First-principles data

LiAlHf2O6 [Pmm2] was studied in DFT (PBEsol) (remark: doubtful), where its hole effective mass m_h* harmonically averaged over directions equals 1.807 m₀.

Within DFT (PBEsol), Co2Hf2InIr2Sn [P-4m2, tetragonal] is found to have a magnetic moment per atom of 0.3 Bohr magnetons per atom.

GeN4O2SnTi8 [Imm2, orthorhombic] ((001) in-plane biaxial strain of -3.6%) was studied in HSE06 hybrid DFT, where its calculated band gap equals 0.0 eV.

NbO6ScSr2 [C2/m, monoclinic] was studied in HSE06 hybrid DFT, where its E_f equals -3.3 eV per atom.

I4Rb2S [I4/mmm, tetragonal] was studied in HSEsol, where its calculated minimum direct energy gap equals 2.588 eV and its hole effective mass m_h* harmonically averaged over directions equals 0.729 m₀.

AgPt2Ru3 [Cm, monoclinic] ((001) in-plane biaxial strain of +1%) was studied in PET-OMAD-S (machine-learned potential), where its E_strain equals 4.037 meV/atom and its direction-averaged in-plane stress σ_ip (positive for tension) equals 4.359 GPa.

GeH3Cl [Cmc21] (at 4 GPa) was studied in rVV10, where its average volume per atom equals 13 A^3/atom.

Mo6Nb3TaW2 [Immm, orthorhombic] was studied in LAK, where its density of states within about 0.4 eV of the Fermi energy equals 0.487 states/eV per atom.

Within DD-RSH-CAM, CsKNa2Te2 [P4mm, tetragonal] is found to have a calculated band gap of 3.3 eV.

Sc3AsSeS [Imm2] (-1.5% biaxial strain in the (001) plane) was studied in r2SCAN meta-GGA, where its lattice constant a equals 3.748 Å, its b-axis length equals 5.300 Å, its unit cell dimension c equals 11.57 Å, its density equals 4.636 g cm⁻³, its mean distance to the closest neighbouring atom equals 2.632 Å and its minimum first-shell distance around Sc equals 2.604 Å.

Within DFT (PBEsol), Co3Sc2Sn2 [R3m, rhombohedral] (using the Ti2Co3Sn2 cell parameters) is found to have a mean distance to the closest neighbouring atom of 2.534 Å and an avg. 1NN shell distance (Sc site) of 2.693 Å.

Within HSE06 hybrid DFT, Ga2Hf5Ir [I4/mmm, tetragonal] is found to have an elastic constant C33 of 156.1 GPa, an elastic constant C44 of 82.18 GPa, a ν_VRH of 0.315, a longitudinal wave speed c_L in a polycrystal of 3.919 km/s, a transverse acoustic velocity v_T in polycrystalline form of 2.039 km/s and a Debye characteristic temperature from elastic data of 255.5 K.

S4Se2Ta2W [P3m1, trigonal] was studied in r2SCAN meta-GGA (remark: doubtful: it includes the strain energy of another functional's geometry), where its E_f equals -1.0 eV per atom.

C16H6N4O4 [P2_1, monoclinic] (under an applied pressure of 4.5 GPa) was studied in PET-OMAD-S+D3(BJ) (machine-learned potential), where its average volume per atom equals 9 A^3/atom. Measurements on C16H6N4O4 (P21) at ambient pressure find a volume of 10.83 Å³/atom (100 K, diffraction).

Within r2SCAN meta-GGA, HgInPdPt [Pmmm, orthorhombic] is found to have a density of 14.53 g cm⁻³, a mean distance to the closest neighbouring atom of 2.861 Å and a minimum first-shell distance around Pt of 2.861 Å.

Within rVV10, C24H15NF6O8S8 [P-1, triclinic] is found to have a G_VRH of 10.90 GPa, a Hill-averaged Young's modulus of 29.04 GPa and a ν_VRH of 0.332.

Al5GeIr4 [Cmmm, orthorhombic] was studied in DFT (PBEsol), where its average volume per atom equals 14 A^3/atom.

Bi3SbSeTe5 [R3m, rhombohedral] was studied in DFT-LDA (remark: doubtful: it includes the strain energy of another functional's geometry), where its E_f equals -0.2 eV per atom.

simple cubic BaBiO3 was studied in HSE06 hybrid DFT, where its ν_VRH equals 0.275, its longitudinal wave speed c_L in a polycrystal equals 5.162 km/s, its transverse acoustic velocity v_T in polycrystalline form equals 2.873 km/s and its Debye characteristic temperature from elastic data equals 373.8 K.

Within r2SCAN+rVV10, CoTeCl [P-1] (on the lattice of CoSeCl) (remark: doubtful) is found to have an effective mass of electrons of 0.92 m₀.

Mg2Se5TeZn4 [Cm, monoclinic] ((100) in-plane biaxial strain of +1%) was studied in HSE06 hybrid DFT, where its calculated band gap equals 2.0 eV.

Ge4Pt3Zr [Pm, monoclinic] was studied in MACE-MPA-0 (machine-learned potential), where its min. optical phonon freq. at Γ (imag. as negative) equals 46.88 cm-1.

Within DFT (PBEsol), O3Pr2 [P-3m1, trigonal] ((11-20) in-plane biaxial strain of -2.4%) is found to have a density of states within about 0.2 eV of the Fermi energy of 2.200 states/eV per atom, a spin polarisation near the Fermi level of 100 %, a maximum local spin moment of 1.854 μB, an E_strain of 9.568 meV/atom and a direction-averaged in-plane stress σ_ip (positive for tension) of -4.481 GPa.

ZrIr2Co [P4/mmm] (-3.6% biaxial strain in the (100) plane) was studied in PET-OMat-S (machine-learned potential), where its E_strain equals 50.26 meV/atom and its direction-averaged in-plane stress σ_ip (positive for tension) equals -15.89 GPa.